Computed values

ordered Zr0.5Ti0.5O2 (P-3m1, no. 164) by DFT-LDA -> theoretical energy gap 2.23 eV [experiment: Zr0.5Ti0.5O2 (alloy, Pbcn): band gap = 3.65 eV (diffuse reflectance at room temperature)]
BaH2 (P42/mnm, no. 136) by r²SCAN -> density ρ 3.077 g/cm³, average nearest-neighbor distance 2.628 angstrom, lattice constant a 5.861 angstrom, c-axis length 4.378 angstrom, d_min(Ba–any atom) 2.628 angstrom [experiment: BaH2 (C29, Pnma): density = 4.21 g/cm³]
TaYO4 (C2/m, no. 12) by MACE-MPA-0 (machine-learned potential) -> G_VRH 40.13 GPa, polycrystalline Young's modulus (Hill) 110.1 GPa [experiment: TaYO4 (P2/c): Young's modulus = 182 GPa (film, nanoindentation)]
CoFe7 (P2/m, no. 10), under biaxial strain of +0.8% in the (100) plane by GGA-PBE -> magnetization M 2.31 μB/atom
InBNSb (R3m, no. 160), ε_[11-20] = -1.5%, uniaxial by GGA-PBEsol -> lattice constant a 3.617 angstrom, c-axis length 18.13 angstrom, density ρ 6.403 g/cm³, average nearest-neighbor distance 1.880 angstrom, shortest N–neighbor distance in the first coordination shell 1.515 angstrom, longest N bond length in the first coordination shell 1.515 angstrom
Al3O4 (Imma, no. 74), under 3 GPa by MACE-MPA-0 (machine-learned potential) (remark: doubtful: it relaxed to a cell whose proportions differ from the given one's by over 8%) -> atomic volume 9.5 Å³/atom
HfBrCl (P4/nmm, no. 129) by GGA-PBE (remark: without LO-TO splitting) -> highest optical phonon frequency at Γ 242 cm-1
Co2NiSiGe (P-6m2, no. 187), under biaxial strain of -3% in the (0001) plane by GGA-PBE -> lattice strain perpendicular to the (0001) planes 2.160 %
ordered PbHf0.5Ti0.5O3 (P4/mmm, no. 123) by PBE0 -> theoretical energy gap 3.54 eV
ZrTe2 (P-3m1, no. 164), under biaxial strain of +2.25% in the (0001) plane by optB88-vdW -> near-Fermi-level density of states (DOS, window half-width ≈ 0.2 eV) 0.253 states/eV per atom, average band velocity magnitude at E_F 3.591 10⁵ m/s, ΔE vs. the undeformed cell 9.023 meV per atom, direction-averaged in-plane stress σ_ip (positive for tension) 1.929 GPa
CeSrO3 (P3m1, no. 156), under biaxial strain of -1.5% in the (0001) plane by PBE+U -> atomic volume 15.5 Å³/atom
TaPb2LaO6 (Pmm2, no. 25) by PET-OMat-S (machine-learned potential) (remark: without LO-TO splitting) -> highest optical phonon frequency at Γ 816 cm-1